Calculated properties

| formula | symmetry | case | measured | method | mean atomic volume [Å^3/atom] |
|---|---|---|---|---|---|
| tetragonal RuNiRh | I4mm | - | - | r2SCAN+rVV10 | 13 |
| hexagonal lithium iodide (LiI) | P6₃/mmc | - | LiI (Fm-3m): volume 27.00 Å³/atom (diffraction) | r2SCAN+D3(BJ)-ATM | 31 |
| rhombohedral InGa₅BP₇ | R3m | - | - | GFN1-xTB (tight binding) | 21 |
| tetragonal La₃Ga₂ | I4/mmm | +3% biaxial strain in the (001) plane | - | AM05 | 27 |
| tetragonal Ag₂HgGeTe₄ | I-4 | +0.75% biaxial strain in the (001) plane | - | DFT-r2SCAN | 32 |
| rhombohedral Au₂SrSnCl₆ | R-3 | - | - | r2SCAN+D3(BJ) | 28 |
| tetragonal VTi₃C₄ | I4/mmm | - | - | mBEEF | 10 |
| orthorhombic Si₄C₃Ge | Pmm2 | +2% biaxial strain in the (001) plane | - | rev-vdW-DF2 | 13 |